Computed values

DFT (PBEsol) predicts that orthorhombic Sn2TiSiO8 (space group Cmm2) has a hole effective mass mh* harmonically averaged over directions of 1.561 m_e.
MACE-MPA-0 (machine-learned potential) gives trigonal ordered Ga0.5Al0.5Sb (space group P3m1) (biaxially strained by +2% in the (11-20) plane) a volume per atom of 30.6 Å3/atom.
GW (G0W0@PBE) gives Janus SnSSe (space group P3m1) (+2.4% biaxial strain in the (0001) plane) a calculated minimum direct energy gap of 1.234 eV.
revTPSS gives orthorhombic Ag12Sn3Sb (space group Pmm2) (-1.5% uniaxial strain parallel to [100]) (remark: doubtful) a density of states within about 0.4 eV of the Fermi energy of 0.252 states/eV per atom.
r2SCAN+rVV10 predicts that trigonal AgSbOTe (space group P3m1) has a density of states within about 0.4 eV of the Fermi energy of 0.384 states/eV per atom.
DFT (PBE) gives a nanosheet of WSTe (under an in-plane biaxial strain of -1%) a lowest ω_opt(Γ) (< 0 if imaginary) of 149.2 1/cm.
DFT (PBEsol) predicts that orthorhombic ordered Sc0.8In0.2N (space group Immm) (-1.2% uniaxial strain parallel to [001]) has a hole effective mass mh* harmonically averaged over directions of 0.490 m_e, a total energy per atom referenced to zero strain of 1.927 meV/atom and a stress along the uniaxial loading direction (positive for tension) of -4.343 GPa.
Measurements on TiAg (P4/mmm) at ambient pressure find a volume of 17.17 Å³/atom (diffraction). DFT (PBEsol) gives B11 TiAg (space group P4/nmm) (at 6 GPa) a volume per atom of 15.9 Å3/atom.